{"compound": "potassium silver vanadium selenide (K₂AgVSe₄)", "space_group": "Fddd", "system": "(100) slab, 7.3 Å thick film", "method": "PBEsol", "calculated band gap Eg [eV]": 0.00}
{"compound": "intermetallic WCo₄Al", "space_group": "P-3m1", "system": "(10-10) slab, 4.0 Å thick film", "method": "HISS", "calculated band gap Eg [eV]": 0.00}
{"compound": "calcium tin telluride (CaSn₂Te₃)", "space_group": "P-3m1", "system": "(11-20) slab, 8.9 Å thick film", "method": "HISS", "calculated band gap Eg [eV]": 1.73}
{"compound": "zirconium tin sulfide (ZrSnS₄)", "space_group": "P2₁/m", "method": "optB86b-vdW", "calculated band gap Eg [eV]": 1.04}
{"compound": "Sb₂SeTe₂", "space_group": "P2/m", "system": "isolated sheet, number of layers: 3", "method": "LDA", "calculated band gap Eg [eV]": 0.26, "measured": "bulk Sb2SeTe2 (alloy, R-3m): band gap = 0.24 eV (300 K, infrared transmission)"}
{"compound": "Ga3Al2P4Sb", "space_group": "Imm2", "system": "(010) surface, 7.9 Å film", "method": "r2SCAN", "calculated band gap Eg [eV]": 0.80}
{"compound": "zirconium telluride (ZrTe₂)", "space_group": "C2/m", "system": "(010) slab, 7.7 Å thick film", "method": "PBEsol", "calculated band gap Eg [eV]": 0.00}
{"compound": "titanium ruthenium bismuth oxide (TiRuBi₂O₈)", "space_group": "Amm2", "method": "rSCAN", "calculated band gap Eg [eV]": 0.00}